[MACE-MPA-0+D3(BJ) (machine-learned potential)] Ga4PAs3 (space group P3m1), In substituting for Ga (site 3 of 4), 1 in 16: substitution energy = 0.62 eV
[DFT (PBE)] Ca2AgSi, (010) film, about 8 Å thick (on the ordered crystal's own axes), with Hg for the outermost Ag: density of states within about 0.2 eV of the Fermi level = 0.627 states/eV per atom
[DFT (PBEsol)] high quartz (SiO2): volume = 13.8 Å³/atom; vs experiment: volume = 13.23 Å³/atom (diffraction)
[MACE-MPA-0 (machine-learned potential)] Ba2Mg (space group I4/mcm): bulk modulus = 10 GPa
[PBE+D3(BJ)] BaCdSbF (space group P4/nmm, No. 129), (1 0 0) surface, film thickness 9.3 Å (remark: doubtful: it includes the strain energy of another functional's geometry): surface energy = 0.76 J/m2
[HSE06 hybrid DFT] SnF4 (space group I4/mmm, No. 139): computed widest gap near the Fermi level = 5.663 eV, computed gap between filled and empty levels = 5.663 eV
[revPBE] alpha-ThSi2-type LaSi2, Ge-on-Si substitution (Ge_{Si}), 1-in-20 replacement: density of states within about 0.4 eV of the Fermi level = 0.489 states/eV per atom
[DFT-LDA] PbSnO2 (space group P4mm), sheet, 2 layers (remark: doubtful): electron affinity = 4.46 eV
[DFT (PBEsol)] GaSb, film with its surfaces parallel to the (110) planes, thickness t ≈ 9 Å: lattice constant a = 4.322 Å, lattice constant b = 6.112 Å, mean distance to the nearest neighbour = 2.639 Å, height between the outermost atoms = 7.083 Å
[r2SCAN meta-GGA] GeSi7 (space group Pm, No. 6), P-on-Ge substitution (P_{Ge}), 1-in-4 replacement: substitution energy = 0.34 eV
[rev-vdW-DF2] HfSiTe (space group P4/nmm, No. 129), Br-on-Te substitution (Br_{Te}), 1-in-8 replacement: density of states within about 0.4 eV of the Fermi level = 0.238 states/eV per atom
[MACE-MPA-0 (machine-learned potential)] TaMoSSe3 (space group P3m1, No. 156), P-on-Se substitution (P_{Se}) (site 2 of 3), 1-in-12 replacement (remark: doubtful: it includes the strain energy of another functional's geometry): substitution energy = 1.31 eV
[DFT (PBEsol)] Mg3ZnO4 (space group Cmmm, No. 65), Sb-on-Mg substitution (Sb_{Mg}) (site 1 of 2), -1% biaxial strain in the (001) plane (cubic {110}), 16.7% Sb substitution (remark: doubtful): net spin moment of the cell = 0.122 μB, largest spin moment on one atom = 0.024 μB
[DFT (PBE)] Y2Se3, sheet: ionization energy = 6.65 eV
[MACE-MPA-0 (machine-learned potential)] ZrNbCN (space group P4/mmm, No. 123), neutral O interstitial defect (O_{i}), 32-atom host supercell, chemical potentials taken from the elemental phases: formation energy = 0.61 eV
[DFT (PBEsol)] Cd4Te3Se (space group P-43m, No. 215), Bi-on-Se substitution (Bi_{Se}), 1-in-4 replacement: lattice constant a = 6.422 Å, mean distance from the doped site to its 4 nearest neighbours = 2.820 Å, change in volume per atom = 1.405 %
[DFT (PBEsol)] HfPt2Se5Te (space group Cm, No. 8): formation energy = -0.62 eV/atom
[DFT (PBEsol)] wurtzite InAs, (10-10) surface, film thickness 14.9 Å: electron affinity = 4.45 eV; vs experiment: InAs (cubic, F-43m): electron affinity = 4.9 eV
[DFT-LDA] Ga2AlP3 (space group Imm2), (100) surface, 5.8 Å film (remark: doubtful: it includes the strain energy of another functional's geometry): surface energy = 1.08 J/m2
[DFT (PBE)] RbGa3 (space group F222, No. 22), Sn-on-Ga substitution (Sn_{Ga}) (4-fold site), 1-in-18 replacement (remark: doubtful): lattice constant b = 9.221 Å, change in volume per atom = 3.985 %
[PET-OMAD-S (machine-learned potential)] LiAlS2 (space group R3m, No. 160): elastic constant C44 = 13.55 GPa
[HSE03] CrPS4 (space group C2/m, No. 12): computed band gap = 1.79 eV; vs experiment: optical gap = 1.4 eV (optical absorption edge)
[r2SCAN meta-GGA] R8 Ge, (10-10) surface, d_slab = 6.5 Å, hydrogen termination (remark: doubtful: it includes the strain energy of another functional's geometry): surface energy relative to the bulk and H2 molecules = 0.278 J/m²
[DFT (PBEsol)] Ag3Au, film with its surfaces parallel to the (111) planes, ca. 7 Å thick, outermost silver exchanged for cadmium: density of states within about 0.2 eV of the Fermi level = 0.326 states/eV per atom
[RPBE] FeCu (space group P4/mmm, No. 123), (1 1 0) surface, film thickness 7.0 Å: computed band gap = 0.00 eV
[RPBE] GeSi4C (space group P3m1, No. 156): density of states within about 0.4 eV of the Fermi level = 0.099 states/eV per atom
[HSE06@PBE] wurtzite AlAs (space group P6_3mc, No. 186), (11-20) surface, film thickness 4.0 Å: electron affinity = 3.40 eV; vs experiment: AlAs (zincblende, F-43m): electron affinity = 3.5 eV (298 K)
[AM05] Ge3Sn3N8 (space group C2, No. 5), Sb-on-Ge substitution (Sb_{Ge}) (site 1 of 2), 1-in-6 replacement (remark: doubtful: it includes the strain energy of another functional's geometry): substitution energy = 2.62 eV
[HSE06 hybrid DFT] SnGeBi4S8 (space group C2/m, No. 12), isolated sheet, layer number N = 1: computed smallest direct gap = 1.438 eV
[rev-vdW-DF2] molybdenite (MoS2) (space group P6_3/mmc, No. 194), neutral Mo-on-S antisite (Mo_{S}), calculated in a cell of 24 atoms: mean outward shift of the defect site's first shell of neighbours = -0.059 Å, largest shift of a host atom = 0.084 Å
[HSE06 hybrid DFT] CdZn2In2O6 (space group R3m, No. 160), Mg-on-Zn substitution (Mg_{Zn}) (site 1 of 2), 1-in-8 replacement: computed widest gap near the Fermi level = 1.984 eV, computed gap between filled and empty levels = 1.984 eV
[DFT (PBEsol)] C15 ZrV2: density of states within about 0.4 eV of the Fermi level = 1.701 states/eV per atom